Calculated properties

HSE06 run on tetragonal Bi2CaP2Pt7 in I4/mmm, neutral antisite calcium on the bismuth sublattice (Ca_Bi), 24-atom cell, chemical potentials of the pure elements (remark: doubtful: it includes the strain energy of another functional's geometry) finished: defect formation energy = -1.64 eV
PBEsol run on Au2In3Sb in P-4m2 finished: density of states within about 0.4 eV of the Fermi level = 0.354 states/eV per atom, shear modulus (Hill average) = 16.68 GPa, Young's modulus (Hill average) = 46.57 GPa, elastic constant C11 = 95.34 GPa, elastic constant C12 = 69.21 GPa, elastic constant C13 = 60.33 GPa
PBEsol run on hexagonal N3RhSr3 in P63/m, (0001) slab, 5.3 Å thick film finished: surface energy = 0.70 J/m²
r²SCAN+rVV10 run on D023 Ag3Mg (remark: doubtful: it includes the strain energy of another functional's geometry) finished: energy of formation = -0.12 eV per atom
HSEsol run on tetragonal AgAuMn in I4mm, (100) slab, 6.6 Å thick film (remark: doubtful) finished: work function = 4.09 eV
HSE06 run on W3Cr2N5 in P-6m2, neutral N vacancy (next to 6 W), 40-atom cell, from the pure elements (remark: doubtful: it includes the strain energy of another functional's geometry) finished: defect formation energy = -0.64 eV
r²SCAN+rVV10 run on tetragonal CoGa4La2Ru3 in P-4m2, neutral interstitial lanthanum (La_i), 30-atom cell, chemical potentials of the pure elements (remark: doubtful) finished: defect formation energy = 3.11 eV
PET-OMAD-S (machine-learned potential) run on HfGe2 in Cmcm, neutral Ge vacancy (8-fold site), 30-atom cell, Hf-rich finished: defect formation energy = 0.25 eV
PET-OMat-S+D3(BJ) (machine-learned potential) run on tetragonal CaGeMg in P4/nmm finished: bulk modulus = 47 GPa
revM06 run on rhombohedral AgAlS2 in R-3m, copper substituting for silver (Cu_Ag), Cu doping level: 7.69% finished: calculated widest gap near the Fermi level = 4.526 eV, calculated gap between filled and empty levels = 4.526 eV [observed: undoped AgAlS2 (I-42d): band gap = 3.13 eV (single crystal, room-temperature gap)]
optB88-vdW run on tetragonal La2SbSe in P4/mmm, neutral lanthanum vacancy (V_La) (next to 4 Sb and 2 Se), 32-atom cell, chemical potentials of the pure elements finished: defect formation energy = 3.21 eV
PET-OMat-S (machine-learned potential) run on hexagonal In3La3Pt2 in P-62m finished: volume = 26.9 Å³ per atom
HSE06 run on wurtzite-stannite Cu2ZnGeS4 in Pmn21, Br substituting for S (site 2 of 3), 1 in 16 finished: calculated widest gap near the Fermi level = 0.831 eV, calculated gap between filled and empty levels = 0.831 eV, net spin moment of the cell = 1 μB, largest spin moment on one atom = 0.222 μB [observed: undoped Cu2ZnGeS4 (orthorhombic, Pmn21): band gap = 2.1 eV]
HSE06+D3 run on hexagonal Se2V in P-6m2, nanosheet, 1L finished: electron affinity = 5.24 eV
HSE06 run on tetragonal Br4I2Rb2Te in I4/m finished: energy of formation = -1.08 eV per atom
HSE06 run on Mn6Rh5Pd in Cmmm, (010) surface, 19.1 Å film finished: density of states within about 0.2 eV of the Fermi level = 0.436 states/eV per atom, spin polarisation near the Fermi level = 16.96 %, largest spin moment on one atom = 4.424 μB
MACE-MPA-0+D3(BJ) (machine-learned potential) run on Sn2GeSiO8 in Imm2, (100) surface, 9.7 Å film finished: surface energy = 1.20 J/m²
r²SCAN run on TaNb2Rh3 in P4/mmm, Hf substituting for Ta, 1 in 4 finished: density of states within about 0.4 eV of the Fermi level = 0.790 states/eV per atom
PET-OMAD-S (machine-learned potential) run on rhombohedral Ge3La8Se5 in R-3m, neutral selenium vacancy (V_Se) (site 2 of 3), 32-atom cell, chemical potentials of the pure elements finished: defect formation energy = 3.99 eV
LDA run on RuAl2 in Fddd, Te substituting for Ru, 1 in 8 (remark: doubtful: it includes the strain energy of another functional's geometry) finished: substitution energy = 6.03 eV
r²SCAN+SOC run on monoclinic Ba6Ga2O in P21/c, cesium substituting for barium (Cs_Ba) (site 1 of 3), site fraction 1/24 finished: density of states within about 0.4 eV of the Fermi level = 0.885 states/eV per atom
PET-OMat-S (machine-learned potential) run on monoclinic Ca3Hf2N6Ta in C2/m finished: energy of formation = -1.54 eV per atom
HSE06 run on tetragonal Hf3InZn2 in P4/mmm, (110) slab, 8.5 Å thick film (remark: doubtful: it includes the strain energy of another functional's geometry) finished: surface energy = 1.63 J/m²
PBEsol run on rhombohedral NaS2Sc in R-3m, (11-20) slab, 7.4 Å thick film finished: ionization potential = 5.22 eV